Computed values

Bi5InLa2 (space group Cmmm), Ag_In defect, 1 out of 4 / r2SCAN / lattice constant a: 9.454 Å / lattice constant b: 10.15 Å / lattice constant c: 5.101 Å / mean distance from the doped site to its 12 nearest neighbours: 3.460 Å / change in volume per atom: -0.722 %
1T-tin diselenide / r²SCAN+D3(BJ) / lattice constant a: 3.824 Å / lattice constant c: 6.230 Å; vs experiment: a = 3.811, c = 6.136 Å (diffraction)
CrRh2Sn (space group I4/mmm) / PBEsol / lattice constant a: 4.031 Å / lattice constant c: 7.246 Å; vs experiment: a = 4.093, c = 7.291 Å (tetragonally distorted Heusler)
BaGaMg (space group P4/nmm), Sn_Ga defect, 1 out of 8 / r2SCAN / lattice constant a: 4.795 Å / lattice constant c: 8.071 Å / mean distance from the doped site to its 4 nearest neighbours: 2.978 Å / change in volume per atom: 1.283 %
C3La2Mo2 (space group C2/m) / r2SCAN / lattice constant a: 12.45 Å / lattice constant b: 3.482 Å / lattice constant c: 6.004 Å / density: 7.250 g/cm³ / mean distance to the nearest neighbour: 2.220 Å / β of the conventional cell: 117.1 °
Hg6MgTe7 (space group Cm), As_Te defect (site 7 of 7), 1 out of 21 / r2SCAN / lattice constant a: 8.002 Å / lattice constant b: 4.619 Å / lattice constant c: 26.50 Å / mean distance from the doped site to its 4 nearest neighbours: 2.582 Å / change in volume per atom: -1.310 %
weberite-type Gd3O7Ta (space group C2221), Se_O defect (site 3 of 5), 1 out of 28 / PBEsol / lattice constant a: 7.695 Å / lattice constant b: 10.66 Å / lattice constant c: 7.503 Å / mean distance from the doped site to its 4 nearest neighbours: 2.647 Å / change in volume per atom: 3.288 %
AlIn3Se6 (space group Cm), Zr_In defect (4-fold site), 1 out of 12 / r²SCAN+D3(BJ) / lattice constant a: 6.835 Å / lattice constant b: 3.931 Å / lattice constant c: 19.25 Å / mean distance from the doped site to its 4 nearest neighbours: 2.661 Å / change in volume per atom: -0.756 %
Ag2CaSr (space group P4/mmm), Y_Sr defect, 1 out of 8 / r2SCAN / lattice constant a: 3.780 Å / lattice constant c: 7.514 Å / mean distance from the doped site to its 14 nearest neighbours: 3.437 Å / change in volume per atom: -1.772 %
Cd2GeSe4 (space group I-4) / r2SCAN / lattice constant a: 5.749 Å / lattice constant c: 11.49 Å
IrPd3Al4 (space group R3) / r2SCAN / lattice constant a: 6.911 Å / lattice constant c: 8.296 Å
Ba2Cu2O3, (100) thin film, slab thickness of about 13 Å, surface indexed in the ordered cell / PBEsol / lattice constant a: 4.033 Å / lattice constant b: 5.503 Å / mean distance to the nearest neighbour: 1.970 Å / height between the outermost atoms: 10.54 Å
monoclinic Ga2S3 (space group Cc), Rh substituting for Ga (site 2 of 2), 1 in 12 / r2SCAN / lattice constant a: 11.25 Å / lattice constant b: 6.454 Å / lattice constant c: 7.068 Å / mean distance from the doped site to its 4 nearest neighbours: 2.303 Å / change in volume per atom: 0.371 %
IrNiSr (space group Imma) / r2SCAN / lattice constant a: 5.259 Å / lattice constant b: 5.364 Å / lattice constant c: 7.572 Å
Al7Cu2Sc3 (space group C2/m), Sn_Al defect (6-fold site), 1 out of 21 / r2SCAN / lattice constant a: 9.216 Å / lattice constant b: 5.321 Å / lattice constant c: 8.850 Å / mean distance from the doped site to its 6 nearest neighbours: 2.764 Å / change in volume per atom: 1.210 %
BaFGaO4Sr2 (space group I4/mcm), Se_O defect, 1 out of 16 / HSE06 / lattice constant a: 7.041 Å / lattice constant c: 11.59 Å / mean distance from the doped site to its nearest neighbour: 2.305 Å / change in volume per atom: 5.308 %
MgZn5O6 (space group Pm) / r2SCAN / lattice constant a: 5.569 Å / lattice constant b: 3.225 Å / lattice constant c: 7.882 Å
MgPb2S3 (space group P-3m1), Se_S defect (next to 3 Mg and 3 Pb), 1 out of 12 / r2SCAN / lattice constant a: 4.035 Å / lattice constant c: 10.14 Å / mean distance from the doped site to its 6 nearest neighbours: 2.905 Å / change in volume per atom: 1.029 %
CsS3V (space group P-1) / PBEsol / lattice constant a: 5.807 Å / lattice constant b: 7.066 Å / lattice constant c: 7.769 Å
LaPd2Zr (space group P4/mmm) / r2SCAN / lattice constant a: 3.386 Å / lattice constant c: 7.509 Å / density: 8.546 g/cm³ / mean distance to the nearest neighbour: 2.937 Å / shortest distance between two atoms: 2.816 Å
Ag2GeSiSr (space group I4mm) / r2SCAN / lattice constant a: 4.422 Å / lattice constant c: 10.65 Å / density: 6.446 g/cm³ / mean distance to the nearest neighbour: 2.664 Å / shortest distance between two atoms: 2.385 Å
PtSSe, P_Se defect (site 3 of 4) in a sheet, 1 out of 12 / r2SCAN / lattice constant a: 3.620 Å / lattice constant b: 12.54 Å / height between the outermost atoms: 2.875 Å / mean distance from the doped site to its 3 nearest neighbours: 2.323 Å / change in area per atom: 0.246 %
Bi2Sb2S3Se3, Sn substituting for Sb (6-fold site) in a sheet, 1 in 12 / PBEsol / lattice constant a: 3.966 Å / lattice constant b: 9.884 Å / height between the outermost atoms: 5.871 Å / mean distance from the doped site to its 6 nearest neighbours: 2.764 Å / change in area per atom: 0.249 %
Cd2Pb4S3Se3 (space group C2/m) / r2SCAN / lattice constant a: 7.285 Å / lattice constant b: 12.54 Å / lattice constant c: 7.285 Å / density: 7.409 g/cm³ / mean distance to the nearest neighbour: 2.838 Å / β of the conventional cell: 110.9 °